How well do first-principles methods describe LiTi2O4 spinel?

### Debye temperature
| source | value | notes |
|---|---|---|
| PBE+D3 | 641 K | calculated |
| RPBE | 639 K | calculated |
| MS2 | 646 K | calculated |
| DFT (PBE) | 645 K | calculated |
| DFT-LDA | 659 K | calculated |
| vdW-DF2 | 644 K | calculated |
| r2SCAN+D4 | 671 K | calculated |
| BEEF-vdW | 646 K | calculated |
| DFT (PBEsol) | 648 K | calculated |
| rev-vdW-DF2 | 646 K | calculated |
| rVV10 | 640 K | calculated |
| AM05 | 650 K | calculated |
| r2SCAN meta-GGA | 669 K | calculated |
| r2SCAN+rVV10 | 668 K | calculated |
| expt. | 700 K | normal spinel, ceramic, 0 K, calorimetric, heat-pulse calorimetry |
| expt. | 657 K | normal spinel, ceramic, calorimetric, specific heat |
| expt. | 685 K | spinel, 10 K, calorimetric, specific heat T^3 term |

### Volume
| source | value | notes |
|---|---|---|
| MACE-MPA-0 (machine-learned potential) | 10.75 Å³/atom | calculated |
| DFT-LDA | 10.07 Å³/atom | calculated |
| revPBE+D3 | 10.37 Å³/atom | calculated |
| SCAN | 10.46 Å³/atom | calculated |
| optB86b-vdW | 10.53 Å³/atom | calculated |
| DFT (PBE) | 10.75 Å³/atom | calculated |
| DFT (PBEsol) | 10.43 Å³/atom | calculated |
| r2SCAN+D3 | 10.4 Å³/atom | calculated |
| r2SCAN+D4 | 10.46 Å³/atom | calculated |
| rev-vdW-DF2 | 10.55 Å³/atom | calculated |
| r2SCAN meta-GGA | 10.54 Å³/atom | calculated |
| vdW-DF-cx | 10.49 Å³/atom | calculated |
| r2SCAN+U | 10.72 Å³/atom | calculated |
| HSEsol | 10.4 Å³/atom | calculated |
| expt. | 10.55 Å³/atom | diffraction |

### Lattice constant a
| source | value | notes |
|---|---|---|
| DFT (PBE) | 8.44 Å | calculated |
| r2SCAN meta-GGA | 8.383 Å | calculated |
| optB88-vdW | 8.408 Å | calculated |
| r2SCAN+rVV10 | 8.365 Å | calculated |
| HSEsol | 8.351 Å | calculated |
| rVV10 | 8.457 Å | calculated |
| DFT (PBEsol) | 8.358 Å | calculated |
| r2SCAN+D4 | 8.366 Å | calculated |
| DFT-LDA | 8.261 Å | calculated |
| BEEF-vdW | 8.463 Å | calculated |
| MS2 | 8.37 Å | calculated |
| BLYP | 8.521 Å | calculated |
| AM05 | 8.363 Å | calculated |
| LAK | 8.442 Å | calculated |
| expt. | 8.405 Å | spinel, 300 K |
| expt. | 8.391 Å | diffraction |
| expt. | 8.403 Å | normal spinel, powder x-ray diffraction |